{"compound": "InGa3P4", "space_group": "R3m", "system": "S substituting for P (site 1 of 4), 6.25% S", "method": "PBEsol", "computed largest gap near EF [eV]": 0.545, "computed energy separation between the highest filled and lowest empty states [eV]": 0.000}
{"compound": "WMoS2Se2", "space_group": "P-6m2", "system": "neutral Mo-on-Se antisite, 24-atom cell", "method": "rev-vdW-DF2", "M_tot per cell [Bohr magnetons]": 2, "maximum local spin moment [Bohr magnetons]": 1.540}
{"compound": "CsScW2O8", "space_group": "P-3m1", "method": "MACE-MPA-0 (machine-learned potential)", "average volume per atom [Å^3/atom]": 21.8}
{"compound": "NiFeB2", "space_group": "Pmn21, No. 31", "system": "carbon at the boron position (C_B) (next to 2 B, 3 Fe and 4 Ni), 1 in 16", "method": "r2SCAN+rVV10", "remark": "doubtful: it includes the strain energy of another functional's geometry", "ΔE_sub [eV]": 1.58}
{"compound": "SnPbSe2 (11-20)", "space_group": "R-3m, No. 166", "system": "4.3 Å film", "method": "r²SCAN", "ionization potential [eV]": 4.83}
{"compound": "α-Al2O3", "method": "PBEsol", "lattice parameter a [Å]": 4.780, "cell length c [Å]": 13.03, "experiment": "a = 4.759, c = 12.99 Å (corundum, powder XRD)"}
{"compound": "Ge2N2O", "space_group": "Imm2", "system": "(110) surface, 5.9 Å film", "method": "PBEsol+D3", "CBM depth below vacuum [eV]": 4.79}
{"compound": "Sn6Ge5Si", "space_group": "P1", "method": "r²SCAN", "mean density of states in a window of roughly ±0.4 eV centred on EF [states/eV per atom]": 0.066}